{"compound": "Nb7Co", "space_group": "Im-3m", "method": "r2SCAN+rVV10", "average volume per atom [Å3/atom]": 17.0}
{"compound": "monoclinic GeO2 (germanium(IV) oxide)", "space_group": "#12", "method": "DFT (r2SCAN)", "average volume per atom [Å3/atom]": 21.5, "measured": "GeO2 (P42/mnm): volume = 9.21 Å³/atom (diffraction)"}
{"compound": "orthorhombic S (elemental sulfur)", "space_group": "#20", "method": "r2SCAN+D3(BJ)", "remark": "doubtful: it relaxed to a cell whose proportions differ from the given one's by over 8%", "average volume per atom [Å3/atom]": 24.9, "measured": "S (Fddd): volume = 25.78 Å³/atom (diffraction)"}
{"compound": "B8 magnesium telluride", "system": "(0001)-plane biaxial strain: +1.5%", "method": "PET-OMAD-S (machine-learned potential)", "average volume per atom [Å3/atom]": 26.2, "measured": "unstrained MgTe (P63mc): volume = 33.00 Å³/atom (diffraction)"}
{"compound": "orthorhombic In6 Rh4 Sc3 Zr3", "space_group": "#38", "method": "SCAN+rVV10", "average volume per atom [Å3/atom]": 19.5}
{"compound": "monoclinic Bi2 O6 Ru1", "space_group": "#12", "system": "(100)-plane biaxial strain: +0.8%", "method": "DFT (r2SCAN)", "average volume per atom [Å3/atom]": 13.3}
{"compound": "orthorhombic Ge3 Se1 Te2", "space_group": "#59", "system": "uniaxial strain ∥ [100]: +1.2%", "method": "PET-OMat-S (machine-learned potential)", "average volume per atom [Å3/atom]": 26.6}
{"compound": "cubic Co1 Ge1 Ir1 Sc1", "space_group": "#216", "system": "15 GPa", "method": "DFT (r2SCAN)", "average volume per atom [Å3/atom]": 13.4}